C16H24Br4N2Zn (P1): calculated and measured properties

Volume: calculated: r2SCAN+rVV10 10.92 Å³/atom | lab: 11.66 Å³/atom (293 K, diffraction)